Computed values

Au2NiPdSi4 (space group Pm, monoclinic)
functional: MACE-MPA-0 (machine-learned potential)
V/N: 15 A^3/atom

O6Pb2SnTi (space group P4/mmm, tetragonal), at 3 GPa
functional: DFT-PBEsol
V/N: 13 A^3/atom

F4MgZn (space group Cmmm, orthorhombic), -1.5% biaxial strain in the (001) plane
functional: DFT (LDA)
V/N: 11 A^3/atom

Bi2Co2TiZr (space group P-4m2, tetragonal)
functional: r2SCAN+rVV10
V/N: 19 A^3/atom

AlBIn4N6 (space group P3m1, trigonal), at 4 GPa
functional: DFT-PBEsol
V/N: 13 A^3/atom

C4Hf4PtSn (space group P3m1, trigonal)
functional: DFT (r2SCAN)
V/N: 17 A^3/atom

ST12 Ge
functional: DFT-PBEsol
V/N: 20 A^3/atom
experiment: volume 20.45 Å³/atom (diffraction)

Ir3Ge7-type Mo3Sb7, at 4 GPa
functional: DFT-PBE
V/N: 22 A^3/atom

MgO4Zn3 (space group P3m1, trigonal)
functional: DFT-PBEsol
V/N: 12 A^3/atom

B6Ba (space group Pm-3m, cubic), +1.5% biaxial strain in the (111) plane
functional: PET-OMat-S (machine-learned potential)
V/N: 11 A^3/atom
experiment: unstrained B6Ba (Pm-3m): volume 11.11 Å³/atom (diffraction)

B2 IrAl (space group Pm-3m)
functional: PET-MAD-S 1.6 (machine-learned potential)
V/N: 13 A^3/atom

InGaAl2P4 (space group Pm), Pm order with 62% unlike pairs
functional: GFN1-xTB (tight binding)
V/N: 23 A^3/atom

cubic AlLaO3
functional: DFT (r2SCAN)
V/N: 11 A^3/atom
experiment: volume 11.11 Å³/atom (diffraction)

H2KLiS2 (space group P-4m2, tetragonal), at 8 GPa
functional: DFT-PBEsol
V/N: 14 A^3/atom

CdS2Zn (space group P3m1, trigonal)
functional: DFT-PBE
V/N: 23 A^3/atom

wurtzite GaN (space group P6_3mc, hexagonal), +2.4% biaxial strain in the (0001) plane
functional: DFT (r2SCAN)
V/N: 12 A^3/atom
experiment: unstrained GaN (P63mc): volume 11.52 Å³/atom (diffraction)

AlGa2N4Y (space group Pm, monoclinic)
functional: PET-OMAD-S (machine-learned potential)
V/N: 13 A^3/atom

RuNiGe (space group P63/mmc)
functional: DFT-PBEsol
V/N: 13 A^3/atom

BaO6SrTi2 (space group Cm, monoclinic)
functional: rigid-ion Morse (force field)
remark: doubtful
V/N: 12 A^3/atom

Co2Li3O6V (space group C2/m, monoclinic)
functional: DFT-PBEsol
V/N: 8 A^3/atom

CoIrNi2Si4 (space group Pm, monoclinic), +2.4% biaxial strain in the (001) plane
functional: DFT-PBEsol
V/N: 13 A^3/atom

O5WZr (space group I4mm, tetragonal)
functional: DFT-PBE
V/N: 20 A^3/atom

defect pyrochlore CsO6W2, -1.5% biaxial strain in the (001) plane
functional: PET-MAD-S 1.6 (machine-learned potential)
V/N: 15 A^3/atom

calcite (CCaO3)
functional: r2SCAN+D4
V/N: 12 A^3/atom
experiment: volume 12.27 Å³/atom (diffraction)